Computed values

HSE06 hybrid DFT gives NbRu2Zn in Fm-3m (on the lattice of WRu2Zn) a single-crystal elastic constant C44 of 130.1 GPa, a Poisson's ratio (Hill) of 0.328, a longitudinal wave velocity of the polycrystalline aggregate of 6.288 km s⁻¹, a polycrystalline transverse sound velocity of 3.185 km s⁻¹ and a Debye temperature derived from elastic moduli of 441.9 K.
MACE-MPA-0 (machine-learned potential) predicts that Ir₄CuAl₃ in Pmmm (pressure: 1.5 GPa) has an average volume per atom of 13.4 Å^3/atom.
MACE-MPA-0 (machine-learned potential) predicts that ZrHfMoN3 in I4mm has a single-crystal elastic constant C44 of 77.92 GPa, a Poisson's ratio (Hill) of 0.334, a longitudinal wave velocity of the polycrystalline aggregate of 6.649 km s⁻¹, a polycrystalline transverse sound velocity of 3.323 km s⁻¹ and a Debye temperature derived from elastic moduli of 491.5 K.
DD-r2SCANH predicts that ordered Al₀.₆₂₅Ga₀.₃₇₅N in C222 (uniaxial ε_[100] = +1.5%, ε⊥ = 0) has a calculated electronic band gap of 4.17 eV.
GGA-PBEsol gives Ir₅CoAl₄ in P4/mmm (-0.5% equibiaxial strain in (001)) a strain-induced change in total energy of 0.610 meV per atom and a mean in-plane stress (negative in compression) of -1.424 GPa.
GGA-PBEsol predicts that Nb₆MoPd in Cmmm (pressure: 6 GPa) has an average volume per atom of 16.3 Å^3/atom.
TM predicts that SbAlPAs in I41md has an average volume per atom of 19.7 Å^3/atom.
HSE06 hybrid DFT predicts that ordered HgS₀.₂₅Se₀.₅Te₀.₂₅ in R3m has a calculated electronic band gap of 0.00 eV.
Stillinger-Weber (force field) predicts that ordered Cd₀.₈₇₅Zn₀.₁₂₅S₀.₇₅Se₀.₂₅ in P3m1 has an average volume per atom of 24.9 Å^3/atom.
GGA-PBEsol predicts that BaRh2Sn in R-3m has an average volume per atom of 24.6 Å^3/atom.
GFN1-xTB (tight binding) predicts that open-framework Si (Si24) in Cmcm (-0.8% uniaxial strain parallel to [001]) has an effective mass of electrons of 0.37 m_e. Experiment gives unstrained Si (phase not stated) an electron mass of 0.19 m_e (light electrons (smaller of two masses)).
r2SCAN meta-GGA gives ordered Hf₀.₅Zr₀.₅O₂ in P-4m2 (+2.4% (001) biaxial strain, out-of-plane dimension fixed) a calculated electronic band gap of 4.41 eV.
DD-r2SCANH predicts that KAs₄N₃O₆ in P6/mmm has a calculated minimum direct band gap of 5.633 eV and a median energy of optical transitions of 9.992 eV.
EAM (force field) gives CoPt₄Ni₃ in I4/mmm an average volume per atom of 12.7 Å^3/atom.
B1WC gives LuSiNO₂ in Imma a strong-absorption onset (α = 10 μm⁻¹) of 5.960 eV, an optical reflectance for 589 nm light of 14.02 %, a real part of the complex refractive index at 589 nm of 2.197, an extinction coefficient at 589 nm of 0.000, a real part of the complex refractive index at 193 nm of 2.916 and an extinction coefficient at 193 nm of 0.394.
LDA+SOC predicts that fluorite-type PtSn₂ (-1.5% equibiaxial strain in (111)) has a DOS within ~0.2 eV of EF of 0.375 states/eV per atom and a mean carrier speed at the Fermi energy of 7.939 10⁵ m/s.
GGA-PBEsol predicts that cubic K2SnCl6 in Fm-3m has an average volume per atom of 27.1 Å^3/atom. Experimentally, it has a volume of 27.64 Å³/atom (diffraction).
HSE03 gives Al2TeO6 in P-31m (-1.5% biaxial strain in the (11-20) plane) a calculated electronic band gap of 3.71 eV.
r2SCAN meta-GGA predicts that FeIr₂Zn in R-3m (up-up-down-down spin configuration) has a calculated electronic band gap of 0.00 eV.
r2SCAN meta-GGA gives RbAg2AuSe2 in C2/m a formation energy of -0.52 eV atom⁻¹.
GFN1-xTB (tight binding) gives 15R-SiC in R3m (uniaxial ε_[1-100] = +1.6%, ε⊥ = 0) a calculated electronic band gap of 2.27 eV. Experimentally, unstrained SiC (15R, R3m) has a band gap of 2.9 eV (300 K).
DD-r2SCANH gives C₆H₆N₂O₂Te in P-1 (-2% equibiaxial strain in (001)) a calculated electronic band gap of 4.09 eV.
r2SCAN meta-GGA predicts that ordered Na₀.₅Li₀.₅CaCl₃ in R3 has a calculated electronic band gap of 6.48 eV.
r2SCAN meta-GGA predicts that In₃GaBP₅ in R3m (lattice parameters set to In₃GaBAs₅ values) (remark: doubtful: the gap is so narrow that the bands may be crossed or inverted) has a calculated minimum direct band gap of 0.024 eV.